[PBE+rVV10L] hexagonal FeTe, +1% strain along [0001], no Poisson relaxation: N(E) within ~0.2 eV of EF = 0.849 states/eV per atom, mean Fermi velocity ⟨vF⟩ = 3.372 10⁵ m/s, spin polarization P close to the Fermi level = -12.41 %, largest single-site spin moment (m_max) = 1.592 μ_B [lab value: unstrained FeTe (P4/nmm): ordered moment 2 μB (for Fe, approximate, slightly off-stoichiometric)]
[PBEsol] KLiMn3O6 (space group #5): lattice parameter along the a axis = 5.370 Å, b lattice parameter = 8.466 Å, length of lattice vector c = 5.886 Å, ρ = 3.984 g/cc, nearest-neighbor distance averaged over all atoms = 1.977 Å, conventional-cell β = 107.0 deg
[PBE] SnBi2S2Te2 (space group #119): ρ = 6.684 g/cc, nearest-neighbor distance averaged over all atoms = 2.936 Å, lattice parameter along the a axis = 6.126 Å, length of lattice vector c = 11.33 Å, average distance from the Bi site to the atoms in its nearest-neighbour shell = 3.029 Å
[PBEsol] α-Mg3Sb2: G_VRH = 19.26 GPa, E_VRH = 50.63 GPa, elastic stiffness constant C11 = 76.48 GPa, elastic stiffness constant C12 = 39.54 GPa, elastic stiffness constant C13 = 23.90 GPa [lab value: shear modulus 15.7 GPa (resonant ultrasound spectroscopy), Young's modulus 41 GPa (approximate value)]
[LDA] CdPbBi2 (space group P-4m2) (remark: doubtful): N(E) within ~0.2 eV of EF = 0.338 states/eV per atom
[r2SCAN] Na2Zn2O3 (space group #96): theoretical electronic band gap = 1.82 eV
[vdW-DF-C09] TiMoN2 (space group #187): cell volume per atom = 9.7 Å³ per atom
[PET-OMAD-S (machine-learned potential)] MgHfOs2C4 (space group #99): cell volume per atom = 11.8 Å³ per atom
[r2SCAN] SnGeO4 (space group #65): cell volume per atom = 10.7 Å³ per atom
[PBEsol] 4H-Au (space group P63/mmc): N(E) within ~0.2 eV of EF = 0.295 states/eV per atom
[PET-OMat-S (machine-learned potential)] SrZrPd2As2 (space group #160): enthalpy of formation = -0.81 eV atom⁻¹
[PBE] MgPd5P (space group P4/mmm) (remark: doubtful): N(E) within ~0.2 eV of EF = 0.308 states/eV per atom
[PBE] spinel NiCo2S4, uniaxial [001] strain of -1.5%: N(E) within ~0.4 eV of EF = 0.529 states/eV per atom
[PBEsol] Pt2GaSb (space group #31): largest Sb–ligand distance in the first coordination shell = 2.811 Å
[PBE] VNbO4 (space group #65), (100)-plane biaxial strain: -2%: cell volume per atom = 10.8 Å³ per atom
[HSE06@PBE] Mo2SSe2Te (space group #156): theoretical minimum direct band gap = 1.945 eV